How well do first-principles methods describe CdP2O6 (C2/c)?

Volume
- calculated, r²SCAN: 13.63 Å³/atom
- experiment: 13.41 Å³/atom (296 K, diffraction)